Computed values

r2SCAN+U, with Sm³⁺ and U = 5 eV predicts that SmAg2In [Fm-3m] (U: 5, valence: 3) has a position of the highest filled 4f level by r2SCAN+U of -5.8 eV and a position of the lowest empty 4f level by r2SCAN+U of 0.1 eV.
DFT (PBE) predicts that CuScS2 [P3m1] has a bulk modulus of 85 GPa.
r2SCAN+D4 gives HfMoO4(TeO3) [P1] a calculated band gap of 4.10 eV.
r2SCANh predicts that ZnHfTeO6 [R3] has a net moment of 0.00 μB per atom.
hybrid DFT (HSE06) gives TaReO6 [C2/m] a calculated band gap of 2.94 eV.
DFT (r2SCAN) predicts that LuYCo2Ge4 [Pmma] has a volume of 17.2 Å³ per atom.
DFT (PBEsol) predicts that Nb4Fe7Ge6 [Im-3m] has a density of 8.92 g/cm³ and a states at Fermi level of 0.51 per eV per atom.
DFT (r2SCAN) predicts that Ba3Pb2O7 [Cmcm] has an electronic permittivity by r2SCAN of 5.36.
DFT (r2SCAN) predicts that sulvanite-type copper tantalum selenide has a volume of 22.8 Å³ per atom.
r2SCAN+rVV10 predicts that MgSe (magnesium selenide) [P4_2/mnm] has a calculated band gap of 3.25 eV. Measurements on MgSe (zinc blende, F-43m) find a band gap of 4.05 eV (300 K).
r2SCAN+D4 gives GaGeI3Br2 [P-1] (no spin) an energy of formation of -0.57 eV per atom.
DFT (r2SCAN) gives Ba3MgTa2O9 [P-3m1] a volume of 13.7 Å³ per atom. When Ba3MgTa2O9 (P-3m1) is measured, the volume is 13.65 Å³/atom (diffraction).
DFT (PBE) predicts that LaNi4B4 [P4_2/n] has a density of 6.94 g/cm³, an energy above competing phases of 78 meV/atom, a cohesive energy of 5.75 eV/atom and a states at Fermi level of 0.38 per eV per atom.
DFT (r2SCAN) predicts that PbF3 [R-3m] (NM calculation) has an energy of formation of -2.26 eV per atom.
hybrid DFT (HSE06) predicts that KTlBr2 [P4/mmm] has a calculated band gap of 3.19 eV.
DFT (r2SCAN) predicts that YNi2Al3 [P6/mmm] has a volume of 15.7 Å³ per atom.
hybrid DFT (HSE06) gives NaBiTc2O6 [R32] a volume of 11.7 Å³ per atom.
DFT (r2SCAN) predicts that Rb2CaMnF6 [Fm-3m] has a volume of 16.3 Å³ per atom.
DFT (r2SCAN) predicts that Sr3MnN3H [P6_3/m] (remark: the magnetic order is undecided) has a net moment of 0.12 μB per atom.
DFT (r2SCAN) predicts that LiPt4Zn3 [P4/mmm] has a net moment of 0.00 μB per atom.
DFT (r2SCAN) predicts that KCuTe2 [P4/nmm] has a net moment of 0.00 μB per atom.
DFT (PBE) gives BeSO4 (beryllium sulfate) [Pc] a net moment of 0.00 μB per atom.
DFT (r2SCAN) gives MgS [Pm-3m] a net moment of 0.12 μB per atom.
r2SCAN+rVV10 predicts that YCuS2 [R-3m] has a net moment of 0.00 μB per atom.
DFT (r2SCAN) gives Eu2(CN2)F2 [P-3m1] a volume of 16.5 Å³ per atom.
DFT (r2SCAN) gives CsBeSbF6 [P2_1] a volume of 18.5 Å³ per atom.
the Bethe-Salpeter equation (on r2SCAN's bands) gives CsAgCl2 [I-4m2] a binding energy of the lowest singlet exciton by the Bethe-Salpeter equation of 0.977 eV, a height of the first bright exciton above the lowest singlet of 0.000 meV, a separation of the lowest singlet from the first that isn't dark of 0.000 meV, a total oscillator strength of the first bright exciton of 1.55 per nm³, a best-polarised oscillator strength of the first bright exciton of 2.3 per nm³ and a height of the lowest singlet exciton above the lowest triplet of 272.5 meV.
DFT (r2SCAN) gives ZnMn2F6 [Pbcn] an energy of formation of -2.79 eV per atom.
PBEsol+DMFT at 1200 K with a fixed double counting, paramagnetic predicts that FeV2SbO8 [Cmmm] (double counting: fixed, kelvin: 1200) has a paramagnet's largest lasting local moment along one axis by DMFT of 4.3 μB and a largest instantaneous local moment along one axis by DMFT of 4.38 μB.
r2SCAN+U gives K2Fe3U2O10 [P1] (remark: the magnetic order is undecided) a net moment of 0.00 μB per atom.
DFT (r2SCAN) predicts that ZrCu5 [F-43m] has an energy of formation of -0.14 eV per atom.
DFT (r2SCAN) predicts that NaPb2IO6 [P2_1/c] has an energy of formation of -1.07 eV per atom.